Co4 N1 in Pm3̄m was studied in GAM, where its D(E) averaged from about 0.2 eV below to about 0.2 eV above EF equals 1.317 states/eV per atom, its spin polarization near the Fermi level equals -87.27 % and its largest local magnetic moment (spin contribution) equals 2.021 μ_B. Experiment gives Co4 N1 (Pm-3m) an ordered moment of 1.43 μB (film, for Co, 300 K, XMCD).
In1 Mn1 Rh2 in P4/mmm (+2% biaxial strain in the (001) plane) was studied in WC, where its D(E) averaged from about 0.2 eV below to about 0.2 eV above EF equals 0.736 states/eV per atom, its mean Fermi velocity ⟨vF⟩ equals 2.383 10⁵ m/s, its spin polarization near the Fermi level equals 63.75 % and its largest local magnetic moment (spin contribution) equals 3.697 μ_B.
Co2 Hf1 Sc2 Zr2 in P1 (+2% uniaxial strain along [100]) was studied in r2SCAN+SOC (remark: doubtful: the average over energy may be far from the value at the Fermi level itself, and can even change the other way), where its D(E) averaged from about 0.4 eV below to about 0.4 eV above EF equals 1.070 states/eV per atom.
Within PBEsol, AmBr3 in P63/m (remark: doubtful) is found to have a calculated electronic band gap of 0.00 eV.